Simulation summary

| Crystal | Space group | Case | experiment | Method | Remark | top zone-centre optical mode [1/cm] |
|---|---|---|---|---|---|---|
| Ga3P2Sb | Cm | - | Ga3P2Sb (alloy, F-43m): highest zone-centre phonon 335 cm⁻¹ (film, Raman scattering) | GGA-PBEsol | without LO-TO splitting | 361 |
| Sn2C3Si3 | R3m | - | - | r²SCAN | without LO-TO splitting | 875 |
| La2Se3 | P-3m1 | - | - | r²SCAN | without LO-TO splitting | 174 |
| CoFeSrSi2 | I-4m2 | (001) biaxial strain, ε = +2.25% | - | GGA-PBEsol | without LO-TO splitting | 396 |
| Zn3Hg2Se4Te | R3m | (0001) biaxial strain, ε = -1% | - | GGA-PBEsol | without LO-TO splitting | 227 |
| ZrSn2S5Se | P3m1 | - | - | rVV10 | without LO-TO splitting | 329 |
| Sn4CdS5 | I4 | - | - | r²SCAN | doubtful: this method may have relaxed the cell to another structure than the given one; without LO-TO splitting | 236 |
| RuO4 | C2/c | pressurized to 3 GPa | - | rVV10 | without LO-TO splitting | 939 |
| La3As2Bi | P-3m1 | - | - | GGA-PBEsol | without LO-TO splitting | 171 |
| AlGa5Sb6 | P3m1 | - | - | GGA-PBEsol | without LO-TO splitting | 319 |
| AgCu3 | Cmmm | - | - | DFT-LDA | without LO-TO splitting | 291 |
| Ge3Si7 | Imm2 | under uniaxial strain of +0.5% in the [010] direction | Ge3Si7 (alloy, Fd-3m): highest zone-centre phonon 499 cm⁻¹ (film, Raman) | SevenNet-l3i5 (machine-learned potential) | without LO-TO splitting | 441 |
| TiZrTe4 | P2/m | (100) biaxial strain, ε = -1.2% | - | r²SCAN+D3(BJ) | without LO-TO splitting | 254 |
| CuV3 | Cmmm | pressurized to 10 GPa | - | HSEsol | without LO-TO splitting | 290 |
| Sn2ScMg | P4/mmm | - | - | GGA-PBEsol | without LO-TO splitting | 223 |
| B2ClBr5 | Pm | pressurized to 4 GPa | - | PET-MAD-S 1.6+D3(BJ) (machine-learned potential) | without LO-TO splitting | 890 |
| Os2SrO6 | P-31m | (0001) biaxial strain, ε = +1.5% | - | GGA-PBEsol | without LO-TO splitting | 661 |
| YTeBr | Pmmn | (001) biaxial strain, ε = -1% | - | rVV10 | without LO-TO splitting | 193 |
| SrNiSn2Si | I4mm | - | - | GGA-PBEsol | without LO-TO splitting | 349 |
| InNiRuSc | F-43m | - | - | MACE-MPA-0 (machine-learned potential) | without LO-TO splitting | 198 |
| CaSrI4 | P2/m | (100) biaxial strain, ε = +1% | - | SevenNet-0+D3(BJ) (machine-learned potential) | without LO-TO splitting | 170 |
| Rb2LiMoF6 | Fm-3m | on the lattice of K2LiMoF6 | - | HISS | without LO-TO splitting | 558 |
| MoNaLiO4 | I-4 | - | - | r²SCAN | without LO-TO splitting | 912 |
| CdCu2SiS2Te2 | C2 | uniaxial ε_[001] = +2%, ε⊥ = 0 | - | PET-OMat-S (machine-learned potential) | without LO-TO splitting | 428 |